Simulation summary

Ru3Sn7 (Im-3m) by SCAN → volume per atom 20.4 Å³ per atom [expt.: volume = 20.46 Å³/atom (293 K, diffraction)]
orthorhombic perovskite BaS3Zr by r2SCAN+rVV10 → a-axis length 7.098 Å, unit-cell edge length b 9.993 Å, c lattice constant 7.011 Å [expt.: a = 7.076, b = 9.991, c = 7.027 Å (single crystal, 296 K, single-crystal X-ray diffraction, on the paper's own axes)]
A15 V3Ge (Pm-3n) by PBE0 → V spin moment 1.26 μ_B
rhombohedral BiKSe2 (R-3m) by HSE06 → a-axis length 4.274 Å, c lattice constant 23.123 Å [expt.: a = 4.264, c = 23.029 Å (298 K, synchrotron powder diffraction)]
calcite-type CCoO3 by r2SCAN → volume per atom 9.3 Å³ per atom [expt.: volume = 9.37 Å³/atom (diffraction)]
monoclinic CuNb2Se12Tl3 (P21/c) by RPBE (remark: it relaxed far from the starting structure) → volume per atom 39.4 Å³ per atom [expt.: volume = 26.09 Å³/atom (175 K, diffraction)]
triclinic K2Mn(SO4)2·2H2O (P-1) by PBE → ΔH_f -1.47 eV per atom [expt.: K2Mn(SO4)2(H2O)2 (phase not stated): formation enthalpy = -743.7 kcal/mol (298 K)]
AlCCr2 MAX phase by r2SCAN → volume per atom 11.3 Å³ per atom
neodymium orthoferrite (FeNdO3) by rVV10 (remark: in its own antiferromagnetic order; 4f moments left out) → net magnetization 0.00 μB per atom
monoclinic Ge2Os (C2/m) by MS2 → volume per atom 15.3 Å³ per atom
RhGe (Pnma) by RPBE → a-axis length 5.746 Å, unit-cell edge length b 3.363 Å, c lattice constant 6.531 Å [expt.: a = 5.7, b = 3.25, c = 6.48 Å (diffraction, on the paper's own axes)]
alpha-Sc by RPBE → a-axis length 3.341 Å, c lattice constant 5.315 Å [expt.: a = 3.309, c = 5.268 Å (hexagonal close packed, 298 K, average of several determinations)]
1T-NiTe2 (P-3m1) by r2SCAN+D4 → longitudinal wave velocity v_l 3.37 km s⁻¹, shear wave velocity 1.83 km s⁻¹, T_D 201 K
Ag2PdO2 (Immm) by r2SCAN → ΔH_f -0.32 eV per atom
orthorhombic ClCrO (Pmmn) by PBE+U → a-axis length 3.231 Å, unit-cell edge length b 3.911 Å, c lattice constant 8.803 Å [expt.: a = 3.179 Å (on the paper's own axes)]
BaGa2Ge2O8 (P21/c) by r2SCAN → cohesive energy 5.15 eV per atom